DFT results

With HSE06, we obtain for Ba3Sn2 (P4_32_12, no. 96) a calculated VBM–CBM gap of 0.77 eV.

Calculations on Zr6ON2 (Pnnm, no. 58) with r2SCAN+rVV10 yield a calculated VBM–CBM gap of 0.00 eV.

Calculations on Al4GeSb2Se (I-42m) with r2SCAN+rVV10 yield a calculated VBM–CBM gap of 1.07 eV.

Experiment gives InTe (I4/mcm) a band gap of 0.22 eV (polycrystal, optical absorption). Calculations on InTe (I4/mcm, no. 140) with HSEsol yield a calculated VBM–CBM gap of 0.00 eV.

Calculations on brannerite-type CoV2O6 with r2SCAN+rVV10 yield a calculated VBM–CBM gap of 1.34 eV.

Calculations on Tl2CdTe2 (P2_1/c, no. 14) with HSE06 yield a calculated VBM–CBM gap of 1.43 eV.

Calculations on Sr2BeN2 (I4/mmm) with HSE06 yield a calculated VBM–CBM gap of 1.84 eV.

With HSE06, we obtain for B2C18O4F12 (C2/c, no. 15) a calculated VBM–CBM gap of 3.78 eV.

Calculations on Gd15LuCu16O48 (R3) with HSE06 yield a calculated VBM–CBM gap of 1.96 eV.

With G0W0 with spin-orbit coupling, we obtain for Sn2O3 (R-3) a calculated VBM–CBM gap of 3.99 eV.

Calculations on AgCu7Ga8O16 (C2/m, no. 12) with r2SCANh yield a calculated VBM–CBM gap of 2.08 eV.

Calculations on TiCd8Sn4Ge3P16 (I-4, no. 82) with r2SCANh yield a calculated VBM–CBM gap of 1.71 eV.

Calculations on SrMg3Ga2 (C2/m, no. 12) with r2SCAN yield a calculated VBM–CBM gap of 0.00 eV.

With HSE06, we obtain for LiSr12Cu11Sc12Se36 (Imm2, no. 44) a calculated VBM–CBM gap of 1.59 eV.

Calculations on MgTeO4 (P2_1/c, no. 14) with HSE06+D3 yield a calculated VBM–CBM gap of 3.61 eV.

With HSE06, we obtain for GeSi2H (P-3m1, no. 164) a calculated VBM–CBM gap of 1.25 eV.

With r2SCAN, we obtain for VW4Mo4 (Fmmm, no. 69) a calculated VBM–CBM gap of 0.00 eV.

Calculations on Ag3P11 (Cm, no. 8) with HSE06 yield a calculated VBM–CBM gap of 1.44 eV.

With HSE06, we obtain for Bi2PdO4 (P4/ncc, no. 130) a calculated VBM–CBM gap of 1.47 eV.

With HSE06, we obtain for Ag2ZnGeTe4 (I-4) a calculated VBM–CBM gap of 0.86 eV.

Calculations on Bi14MoO24 (P1, no. 1) with evGW0 yield a calculated VBM–CBM gap of 4.23 eV.

Calculations on Ca12V7WO32 (P1) with HSE06 yield a calculated VBM–CBM gap of 2.15 eV.

With HSE06, we obtain for CuPt2S4 (P2/m, no. 10) a calculated VBM–CBM gap of 0.96 eV.

With HSE06, we obtain for Rb3InO3 (P2_1/c, no. 14) a calculated VBM–CBM gap of 3.47 eV.